With r²SCAN, we obtain for rhombohedral In<sub>4</sub>GaP<sub>4</sub>Bi [R3m, No. 160] (-2% biaxial strain parallel to (0001)) a unit-cell parameter a of 4.127 Å, a lattice constant c of 53.23 Å, a ρ of 5.467 g/cm³, an average nearest-neighbor distance of 2.522 Å, a minimum first-shell coordination distance d<sub>min</sub> of P of 2.370 Å and a longest P–X distance (X = first-shell neighbor) of 2.570 Å.
Calculations on In2AlP3 [C2/m] with r²SCAN yield a unit-cell parameter a of 6.120 Å, a lattice constant b of 4.485 Å, a lattice constant c of 8.733 Å, a ρ of 4.879 g/cm³, an average nearest-neighbor distance of 2.517 Å and a cell angle beta (conventional cell) of 97.06 deg.
Calculations on orthorhombic BaCuO<sub>2</sub> [Cmmm, No. 65] (under uniaxial strain of +0.8% in the [010] direction) with r²SCAN yield a unit-cell parameter a of 5.659 Å, a lattice constant b of 11.66 Å, a lattice constant c of 3.715 Å, a ρ of 6.308 g/cm³, an average nearest-neighbor distance of 2.153 Å and a minimum first-shell coordination distance d<sub>min</sub> of Ba of 2.685 Å.
Calculations on chalcopyrite-type CuPN<sub>2</sub> (-1.2% biaxial strain parallel to (001)) with HSE yield a unit-cell parameter a of 4.429 Å, a lattice constant c of 7.715 Å, a ρ of 5.379 g/cm³, an average nearest-neighbor distance of 1.750 Å, a minimum first-shell coordination distance d<sub>min</sub> of Cu of 2.096 Å and a longest Cu–X distance (X = first-shell neighbor) of 2.096 Å. As measured, unstrained CuPN2 (I-42d) has a = 4.503, c = 7.616 Å (powder X-ray diffraction).
Calculations on Ru3CoNiAl5 [P4mm] with r²SCAN yield a unit-cell parameter a of 2.954 Å, a lattice constant c of 14.48 Å, a ρ of 7.304 g/cm³, an average nearest-neighbor distance of 2.530 Å, a minimum first-shell coordination distance d<sub>min</sub> of Ru of 2.521 Å and a longest Ru–X distance (X = first-shell neighbor) of 3.040 Å.
Calculations on Mg2VO3 [Immm] with r²SCAN yield a unit-cell parameter a of 2.955 Å, a lattice constant b of 4.250 Å, a lattice constant c of 9.055 Å, a ρ of 4.308 g/cm³ and an average nearest-neighbor distance of 2.085 Å.
With r²SCAN+D3(BJ), we obtain for TaMo3Se8 [P-6m2] (+1.6% biaxial strain in the (0001) plane) a unit-cell parameter a of 3.396 Å, a lattice constant c of 25.73 Å, a ρ of 7.112 g/cm³, an average nearest-neighbor distance of 2.555 Å, a minimum first-shell coordination distance d<sub>min</sub> of Ta of 2.581 Å and a longest Ta–X distance (X = first-shell neighbor) of 2.581 Å.
With HSE06+D3, we obtain for dehydroxylated pyrophyllite (Al<sub>2</sub>Si<sub>4</sub>O<sub>11</sub>) [P-1, No. 2] a unit-cell parameter a of 5.187 Å, a lattice constant b of 5.188 Å, a lattice constant c of 9.562 Å, a ρ of 2.561 g/cm³ and an average nearest-neighbor distance of 1.626 Å. Measurements on it find a = 5.191 Å (powder X-ray diffraction, on the paper's own axes).
With HSE06+D3, we obtain for triclinic C<sub>4</sub>H<sub>8</sub>N<sub>3</sub>O<sub>4</sub>P [P1, No. 1] (at a pressure of 3 GPa) a unit-cell parameter a of 4.472 Å, a lattice constant b of 6.029 Å, a lattice constant c of 6.353 Å, a ρ of 1.931 g/cm³, an average nearest-neighbor distance of 1.152 Å and a minimum first-shell coordination distance d<sub>min</sub> of P of 1.385 Å. When C4H8N3O4P (P1) is measured, a = 4.562, b = 6.474, c = 6.593 Å (single crystal, 293 K, single-crystal X-ray diffraction, on the paper's own axes).
With r²SCAN, we obtain for Zr3TaC2N2 [R-3m] (+2% biaxial strain in the (0001) plane) a unit-cell parameter a of 3.307 Å, a lattice constant c of 31.36 Å, a ρ of 8.495 g/cm³, an average nearest-neighbor distance of 2.297 Å, a minimum first-shell coordination distance d<sub>min</sub> of Zr of 2.303 Å and a longest Zr–X distance (X = first-shell neighbor) of 2.361 Å.
With r²SCAN, we obtain for tetragonal MgLa<sub>2</sub>CoC [P4/mmm, No. 123] (at a pressure of 8 GPa) a unit-cell parameter a of 5.285 Å, a lattice constant c of 3.586 Å, a ρ of 6.185 g/cm³, an average nearest-neighbor distance of 2.413 Å, a minimum first-shell coordination distance d<sub>min</sub> of Mg of 3.193 Å and a longest Mg–X distance (X = first-shell neighbor) of 4.145 Å.
Calculations on monoclinic BiSe<sub>2</sub> [C2/m, No. 12] with r²SCAN+D3(BJ) yield a unit-cell parameter a of 16.74 Å, a lattice constant b of 4.162 Å, a lattice constant c of 12.09 Å, a ρ of 7.301 g/cm³, an average nearest-neighbor distance of 2.606 Å and a cell angle beta (conventional cell) of 127.6 deg.